{"formula": "orthorhombic MnFeGaO4", "sg": "Imma", "xc": "r2SCAN+U", "remark": "without LO-TO splitting", "highest zone-center phonon [cm-1]": 666}
{"formula": "Nd5AlSe4", "sg": "I4/m", "xc": "r2SCAN+rVV10", "density [g/cm³]": 6.49, "energy above competing phases [meV/atom]": 1, "states at Fermi level [per eV per atom]": 0.34}
{"formula": "melilite-type Sr2MgGe2O7(102) surface", "xc": "r2SCAN+rVV10", "surface energy [J/m2]": 1.22}
{"formula": "β-MgMoO4", "sg": "C2/m", "case": "gap: own, wavelength: 589, thickness: 500", "measured": "refractive index = 1.82 (powder, at 589 nm, least principal value, grain immersion in white light)", "xc": "r2SCAN meta-GGA", "calculated height of the onset of absorption above the band gap [eV]": 0.17, "calculated Kane energy of the transition across the least direct gap [eV]": 0.00, "refractive index at 589 nm": 2.10, "birefringence at 589 nm": 0.047}
{"formula": "orthorhombic TlSn3Te4", "sg": "Cmmm", "xc": "r2SCAN+rVV10", "formation energy [eV/atom]": -0.29}
{"formula": "KTlBr4", "sg": "Pnna", "xc": "a calculation of effective masses (r2SCAN on HSE06's structure, without spin-orbit coupling)", "holes' distance to the next band at their edge [eV]": 0.02}
{"formula": "tetragonal SrAg6Si2", "sg": "P4/mmm", "xc": "r2SCAN meta-GGA", "density [g/cm³]": 7.69, "energy above competing phases [meV/atom]": 27, "cohesive energy [eV/atom]": 3.30, "states at Fermi level [per eV per atom]": 0.27}
{"formula": "BeZnGe2As4", "sg": "I-42m", "xc": "HSE06 hybrid DFT", "magnetic moment [μB/atom]": 0.00}